Simulation summary

Crystal & Symmetry & System & Method & Remark & Result & measured \\
\hline
Rb2Mg2AsBi & P4mm & - & r²SCAN & doubtful & mean lattice thermal conductivity at 300 K 2.191 W/(m K); lattice thermal conductivity across the c axis at 300 K 2.880 W/(m K); lattice thermal conductivity along the c axis at 300 K 0.812 W/(m K); mean lattice thermal conductivity at 300 K with a single isotope of each element 2.216 W/(m K) & - \\
tetragonal LaVO4 & I41/amd & - & r²SCAN & - & mean lattice thermal conductivity at 300 K 8.083 W/(m K); lattice thermal conductivity across the c axis at 300 K 7.227 W/(m K); lattice thermal conductivity along the c axis at 300 K 9.796 W/(m K); mean lattice thermal conductivity at 300 K with a single isotope of each element 8.090 W/(m K) & - \\
silver aluminum selenide (AgAlSe$_2$) & #115 & - & PET-OMAD-S (machine-learned potential) & - & mean lattice thermal conductivity at 300 K 1.784 W/(m K); lattice thermal conductivity across the c axis at 300 K 2.040 W/(m K); lattice thermal conductivity along the c axis at 300 K 1.273 W/(m K); mean lattice thermal conductivity at 300 K with a single isotope of each element 1.794 W/(m K) & - \\
2H delafossite YCuO$_2$ & - & (10-10) plane strained biaxially by +1.6% & PET-OMat-S (machine-learned potential) & - & mean lattice thermal conductivity at 300 K 16.45 W/(m K); lattice thermal conductivity across the c axis at 300 K 13.08 W/(m K); lattice thermal conductivity along the c axis at 300 K 23.18 W/(m K); mean lattice thermal conductivity at 300 K with a single isotope of each element 16.57 W/(m K) & - \\
zinc-blende boron phosphide & #216 & -2.4% uniaxial strain parallel to [001] & PET-OMAD-S (machine-learned potential) & - & mean lattice thermal conductivity at 300 K 476.6 W/(m K); lattice thermal conductivity across the c axis at 300 K 489.5 W/(m K); lattice thermal conductivity along the c axis at 300 K 450.9 W/(m K); mean lattice thermal conductivity at 300 K with a single isotope of each element 530.6 W/(m K) & unstrained BP (F-43m): thermal conductivity 350 W/(m K) (300 K); unstrained BP (cubic, F-43m): thermal conductivity 500 W/(m K) (298 K); unstrained BP (zincblende, F-43m): thermal conductivity 4.6 W/(cm K) \\
aluminum nitride (AlN) & #136 & (110) plane strained biaxially by +2% & PET-MAD-S 1.6+D3(BJ) (machine-learned potential) & - & mean lattice thermal conductivity at 300 K 185.3 W/(m K); lattice thermal conductivity across the c axis at 300 K 158.0 W/(m K); lattice thermal conductivity along the c axis at 300 K 239.8 W/(m K); mean lattice thermal conductivity at 300 K with a single isotope of each element 185.4 W/(m K) & unstrained AlN (P63mc): thermal conductivity 180 W/(m K) (ceramic, sintered), thermal conductivity 180 W/(m K) (substrate ceramic), thermal conductivity 170 W/(m K) (manufacturer's data) \\
magnesium selenate (MgSeO$_4$) & #63 & - & PET-OMAD-S (machine-learned potential) & - & mean lattice thermal conductivity at 300 K 7.337 W/(m K); mean lattice thermal conductivity at 300 K with a single isotope of each element 7.435 W/(m K) & - \\
strontium magnesium antimonide (SrMg$_2$Sb$_2$) & #164 & - & GGA-PBEsol & - & mean lattice thermal conductivity at 300 K 6.680 W/(m K); lattice thermal conductivity across the c axis at 300 K 6.730 W/(m K); lattice thermal conductivity along the c axis at 300 K 6.581 W/(m K); mean lattice thermal conductivity at 300 K with a single isotope of each element 6.787 W/(m K) & - \\
tetragonal Ag2 Be1 S4 Sn1 & No. 121 & - & GGA-PBEsol & doubtful & mean lattice thermal conductivity at 300 K 1.276 W/(m K); lattice thermal conductivity along the c axis at 300 K 0.930 W/(m K); mean lattice thermal conductivity at 300 K with a single isotope of each element 1.286 W/(m K) & - \\
wurtzite silicon carbide & - & +1.6% uniaxial strain parallel to [1-100] & PET-OMat-S (machine-learned potential) & - & mean lattice thermal conductivity at 300 K 374.2 W/(m K); lattice thermal conductivity across the c axis at 300 K 401.0 W/(m K); lattice thermal conductivity along the c axis at 300 K 320.8 W/(m K); mean lattice thermal conductivity at 300 K with a single isotope of each element 415.2 W/(m K) & unstrained SiC (4H, P63mc): thermal conductivity 4.9 W/(cm K), or 490 W/(m K) (300 K), thermal conductivity 345 W/(m K) (single crystal, along c, 300 K, semi-insulating); unstrained SiC (α, P63mc): thermal conductivity 510 W/(m K) (single crystal, in the basal plane, 295 K) \\
wurtzite ZnSe & P63mc & - & r²SCAN & - & mean lattice thermal conductivity at 300 K 17.43 W/(m K); lattice thermal conductivity across the c axis at 300 K 17.03 W/(m K); lattice thermal conductivity along the c axis at 300 K 18.23 W/(m K); mean lattice thermal conductivity at 300 K with a single isotope of each element 18.47 W/(m K) & ZnSe (F-43m): thermal conductivity 18 W/(m K) (polycrystal, CVD); ZnSe (cubic, F-43m): thermal conductivity 18 W/(m K) (single crystal) \\
wurtzite cadmium selenide & - & - & GGA-PBEsol & - & mean lattice thermal conductivity at 300 K 7.949 W/(m K); lattice thermal conductivity across the c axis at 300 K 7.806 W/(m K); lattice thermal conductivity along the c axis at 300 K 8.233 W/(m K); mean lattice thermal conductivity at 300 K with a single isotope of each element 8.165 W/(m K) & thermal conductivity 0.09 W/(cm K), or 9 W/(m K) (hexagonal), thermal conductivity 6.2 W/(m K) (hexagonal, point group 6mm, single crystal, in the basal plane, 293 K), thermal conductivity 6.9 W/(m K) (hexagonal, single crystal, along c) \\